{"formula": "Ni2MnTe3", "sg": "C2/m", "xc": "HSE06 hybrid DFT", "theoretical band gap Eg [eV]": 0.0}
{"formula": "WFePd6 intermetallic", "sg": "P4/mmm", "xc": "r2SCAN meta-GGA", "theoretical band gap Eg [eV]": 0.0}
{"formula": "yttrium cobalt zinc germanide (YCoZnGe2)", "sg": "Pmma", "xc": "HSE06 hybrid DFT", "theoretical band gap Eg [eV]": 0.0}
{"formula": "SnW3(PO4)6", "sg": "P1", "xc": "HSE06 hybrid DFT", "theoretical band gap Eg [eV]": 1.2}
{"formula": "Zn2V2O7", "sg": "P-1", "xc": "GW (G0W0@r2SCAN)", "theoretical band gap Eg [eV]": 4.0}
{"formula": "lithium cerium uranium selenide (Li3Ce3USe8)", "sg": "R-3m", "xc": "HSE06 hybrid DFT", "theoretical band gap Eg [eV]": 2.2}
{"formula": "thallium silver hafnium sulfide (TlAgHfS3)", "sg": "P21/m", "xc": "HSE06 hybrid DFT", "theoretical band gap Eg [eV]": 1.9}
{"formula": "barium calcium cobalt fluoride (BaCa2CoF8)", "sg": "P2/m", "xc": "r2SCAN+U", "theoretical band gap Eg [eV]": 4.5}
{"formula": "thortveitite-type manganese pyrophosphate", "sg": "C2/m", "xc": "GW (G0W0@r2SCAN)", "theoretical band gap Eg [eV]": 6.3}
{"formula": "cesium cobalt neptunium selenide (CsCoNpSe3)", "sg": "Cmcm", "xc": "HSE06 hybrid DFT", "theoretical band gap Eg [eV]": 0.8}
{"formula": "scandium hafnium niobium nitride (ScHf2NbN4)", "sg": "P2/m", "xc": "HSE06 hybrid DFT", "theoretical band gap Eg [eV]": 0.0}
{"formula": "CaYbPBr", "sg": "R3m", "xc": "HSE06 hybrid DFT", "theoretical band gap Eg [eV]": 1.3}
{"formula": "rubidium cerium neptunium sulfide (Rb4CeNp3S8)", "sg": "R-3m", "xc": "HSE06 hybrid DFT", "theoretical band gap Eg [eV]": 1.5}
{"formula": "cesium calcium copper fluoride (Cs3CaCu2F9)", "sg": "C2", "xc": "r2SCAN+U", "theoretical band gap Eg [eV]": 3.1}
{"formula": "Pd2Te2Se", "sg": "P21/m", "xc": "HSE06 hybrid DFT", "theoretical band gap Eg [eV]": 0.0}
{"formula": "lithium calcium nitride (Li4CaN2)", "sg": "I41/amd", "xc": "HSE06 hybrid DFT", "theoretical band gap Eg [eV]": 2.2}
{"formula": "Au2Zn3Ga intermetallic", "sg": "Pmc21", "xc": "r2SCAN meta-GGA", "theoretical band gap Eg [eV]": 0.0}
{"formula": "silver antimony sulfide", "sg": "Fdd2", "xc": "HSE06 hybrid DFT", "theoretical band gap Eg [eV]": 1.1, "experiment": "AgSbS2 (miargyrite, monoclinic, Cc): band gap = 1.72 eV (powder, diffuse reflectance spectroscopy)"}
{"formula": "Sr2Sc2Si2O", "sg": "I4/mmm", "xc": "HSE06 hybrid DFT", "theoretical band gap Eg [eV]": 0.0}
{"formula": "SrTiV2O8", "sg": "P-3m1", "xc": "HSE06 hybrid DFT", "theoretical band gap Eg [eV]": 3.8}
{"formula": "FrPbBi", "sg": "Imm2", "xc": "HSE06 hybrid DFT", "theoretical band gap Eg [eV]": 0.7}
{"formula": "rubidium uranium tin oxide (Rb4U3SnO12)", "sg": "Im-3m", "xc": "HSE06 hybrid DFT", "theoretical band gap Eg [eV]": 2.5}
{"formula": "ordered Mg0.5Zn0.5Te", "sg": "Cm", "xc": "HSE06 hybrid DFT", "theoretical band gap Eg [eV]": 2.5}
{"formula": "chalcopyrite copper indium telluride", "xc": "HSE06 hybrid DFT", "theoretical band gap Eg [eV]": 1.0, "experiment": "band gap = 0.93 eV (polycrystal, 295 K, diffuse reflectance)"}
{"formula": "MoO3", "sg": "Pna21", "xc": "HSE06 hybrid DFT", "theoretical band gap Eg [eV]": 3.1, "experiment": "MoO3 (orthorhombic alpha-MoO3, Pnma): band gap = 3.2 eV"}
{"formula": "Ti3Te2", "sg": "I4/mmm", "xc": "r2SCAN+rVV10", "theoretical band gap Eg [eV]": 0.0}
{"formula": "Hf5Zr5Sn6", "sg": "Amm2", "xc": "r2SCAN meta-GGA", "theoretical band gap Eg [eV]": 0.0}
{"formula": "C15H13ClN2O2", "sg": "P-1", "xc": "HSE06 hybrid DFT", "theoretical band gap Eg [eV]": 3.5}
{"formula": "rubidium sodium uranium oxide (Rb2NaU2O7)", "sg": "Cmcm", "xc": "HSE06 hybrid DFT", "theoretical band gap Eg [eV]": 2.8}
{"formula": "calcium hafnium titanium selenide (CaHf3TiSe8)", "sg": "R-3m", "xc": "HSE06 hybrid DFT", "theoretical band gap Eg [eV]": 0.0}
{"formula": "EuCuP", "sg": "P63/mmc", "xc": "HSE06 hybrid DFT", "theoretical band gap Eg [eV]": 0.0}
{"formula": "lithium lanthanum cerium sulfide (Li3LaCe2S6)", "sg": "C2/m", "xc": "HSE06 hybrid DFT", "theoretical band gap Eg [eV]": 2.7}